Simulation summary

Tl$_6$SnBr$_8$ (Fm$\bar{3}$m), (1 1 0) facet
functional: r²SCAN+rVV10
surface energy: 0.2 J/m2

Bi$_{12}$In$_3$CrO$_{28}$ (P1)
functional: r²SCAN
remark: the magnetic order is undecided
largest atomic moment: 0.20 μB
magnetisation: 0.02 T
lead of parallel spins over the best other order: 0.0 meV per magnetic atom

CuPtTe$_4$ (P2/m)
functional: r²SCAN+rVV10
energy of formation: -0.2 eV/atom

LuWO$_4$ (Cmmm)
functional: r²SCAN+U
energy of formation: -2.9 eV/atom

Nb$_2$O$_5$ (Cmcm), (0 2 1) facet
functional: r²SCAN
ionization energy: 8.4 eV
lab value: Nb2O5 (phase not stated): ionisation energy = 7.79 eV

AlCl₃ (C2/m, monoclinic), (001) surface
functional: r²SCAN
surface energy: 0.0 J/m2

CaNi$_2$F$_6$ (Pbcn)
functional: r²SCAN
shear modulus: 38 GPa
Young's modulus: 100 GPa

Sc4SeS3 (Cmmm)
functional: r²SCAN
volume: 18 Å³/atom

Ta11Pt4 (P42/mnm), (100) surface
functional: r²SCAN
surface energy: 2.9 J/m2

Mo$_4$N$_3$ (C2/m)
functional: r²SCAN
energy of formation: -0.4 eV/atom

Ru2Sn3 (I-42m), neutral Sn vacancy, Sn-rich
functional: r²SCAN
defect formation energy: 2.4 eV

LaMoO4 (I41/a)
functional: HSE
volume: 14 Å³/atom

RbAuI$_3$ (C2/m), neutral V$_{\mathrm{I}}$
functional: r²SCAN+rVV10
change of the net moment by a vacancy: 1 μB

LiPdSn$_2$ (R3m)
functional: r²SCAN
volume: 21 Å³/atom

Ga$_2$Te$_3$ (Cc)
functional: r²SCAN
density: 5.37 g/cm³
energy above competing phases: -2 meV/atom
cohesive energy: 2.89 eV/atom
lab value: Ga2Te3 (F-43m): cohesive energy = 3.04 eV per atom (heats of formation); Ga2Te3 (sphalerite, F-43m): density = 5.75 g/cm³

ScNi (Pm$\bar{3}$m), no spin
functional: r²SCAN
volume: 16 Å³/atom
lab value: ScNi (Pm-3m): volume = 15.94 Å³/atom (diffraction)

HgIn$_2$GeN$_4$ (I$\bar{4}$2m)
functional: r²SCAN
net moment: 0.0 μB/atom

Tb$_2$CBr$_2$ (R$\bar{3}$m)
functional: r²SCAN+D4
shear modulus: 21 GPa
Young's modulus: 54 GPa

Ti$_3$GeN$_2$ (P6$_3$/mmc)
functional: GGA-PBEsol
density: 5.94 g/cm³
energy above competing phases: 7 meV/atom
states at Fermi level: 0.43 per eV per atom

Ba$_2$La$_2$Se$_5$ (Pnma), neutral V$_{\mathrm{La}}$
functional: r²SCAN
change of the net moment by a vacancy: 1 μB

CuMg$_{14}$AlO$_{16}$ (Pmmm)
functional: r²SCANh
energy of formation: -2.9 eV/atom

Cs$_2$Cu$_3$NiF$_{10}$ (P$\bar{1}$)
functional: r²SCAN+U
density: 4.78 g/cm³
energy above competing phases: 0 meV/atom

SbBr$_3$ (Pnma)
functional: HSE06+D3
computed band gap: 3.8 eV

Zr$_2$PdSb$_3$ (P$\bar{4}$m2)
functional: r²SCAN
volume: 23 Å³/atom